Calculated properties

Crystal; Symmetry; System; Method; Remark; Result; experimental value
MgTlAsCl6; P312; -; PBEsol; without LO-TO splitting; maximum zone-center phonon frequency (no LO-TO splitting) 304 cm^-1; -
YScCuAg; F4̄3m, No. 216; in the unit cell of YScAuAg; rSCAN; -; "average DOS within approximately ±0.2 eV of the Fermi level 0.648 states/eV per atom; average Fermi velocity 4.881 10⁵ m/s"; -
Al₃N₂Sb; P3m1, No. 156; -; HSE06; -; volume 15.2 Å^3/atom; -
Sr₂SnO₄; P2₁/m, No. 11; at a pressure of 4 GPa; MACE-MPA-0 (machine-learned potential); -; volume 17.2 Å^3/atom; -
K₂TlCl₃; Immm, No. 71; biaxial ε_∥ = +1%, (100) plane; LDA; -; calculated min. direct gap 3.772 eV; -
cubic antiperovskite Sr₃SnO; -; -; optB88-vdW; -; calculated band-gap energy 0.00 eV; -
SrCuPdGa₂; I4̄m2, No. 119; -; r2SCAN; -; ρ_0 × λ (∥ c) 16.57 10⁻¹⁶ Ω m²; -
scheelite-type ScVO₄; I4₁/a, No. 88; -; r2SCANh; -; volume 10.3 Å^3/atom; ScVO4 (I41/amd): volume = 11.79 Å³/atom (296 K, diffraction)
HfNbF₆; Fm3̄m, No. 225; -; vdW-DF3-opt2; doubtful: a missing or small moment may come from starting with too little spin, or none; volume 17.8 Å^3/atom; -
AcSBr; P4/nmm; -; HSE06; -; volume 31.9 Å^3/atom; -
Al2SbAs; P4/mmm; -; LDA; -; "average DOS within approximately ±0.2 eV of the Fermi level 0.526 states/eV per atom; average Fermi velocity 6.284 10⁵ m/s"; -
MgRh₂NiC; P4/mmm, No. 123; -; PBEsol; -; bulk modulus B_0 215 GPa; -
Mg₅ZnO₆; R32, No. 155; -; PET-OMat-S (machine-learned potential); -; "isotropic average of the lattice thermal conductivity tensor at room temperature 20.54 W/m-K; 300 K lattice thermal conductivity (LTC) transverse to the c axis 14.97 W/m-K; c-axis κ_lat at room temperature 31.67 W/m-K; isotropic average of the lattice thermal conductivity tensor at room temperature in the absence of isotopic disorder 21.14 W/m-K"; -
Sn₅Se₇; C2/m, No. 12; -; PBEsol; -; lowest optical phonon frequency at Γ (imaginary shown as negative) 23.39 cm^-1; -
Pd₃In₂Ge; P6/mmm, No. 191; -; PBEsol; -; volume 19.2 Å^3/atom; -
Mg₄Mn₄SnSi₂Ge; I4mm, No. 107; -; SCAN; -; magnetization M 1.17 μ_B/atom; -
Ni₆Zn₂N; P4/mmm, No. 123; -; r2SCAN; -; heat of formation -0.14 eV atom⁻¹; -
Ba₂RuInO₆; Fm3̄m, No. 225; biaxial ε_∥ = +1.5%, (111) plane; r2SCAN; not the ground state; magnetization M 0.30 μ_B/atom; -
Heusler LiAg₂In; Fm3̄m, No. 225; -; r2SCAN; -; "average DOS within approximately ±0.2 eV of the Fermi level 0.266 states/eV per atom; average Fermi velocity 13.07 10⁵ m/s; directionally averaged bare plasma frequency 8.313 eV; direction-averaged resistivity scaling figure of merit (ρ_0λ) 9.543 10⁻¹⁶ Ω m²"; -
ZrIrGa₅; P4/mmm, No. 123; -; PBEsol; -; heat of formation -0.50 eV atom⁻¹; -
Sc₂Ru₃In; Cmmm, No. 65; -; rev-vdW-DF2; -; calculated band-gap energy 0.00 eV; -
Pb₂SiGe₃; P3m1, No. 156; -; optB88-vdW; -; lowest optical phonon frequency at Γ (imaginary shown as negative) 27.70 cm^-1; -
Sr3AsP; Pmmn; -; LDA; -; calculated band-gap energy 0.85 eV; -
Cu₂CdSiO₄; C2/m, No. 12; in the unit cell of Cu₂ZnSiO₄; PBE0; -; calculated band-gap energy 3.22 eV; -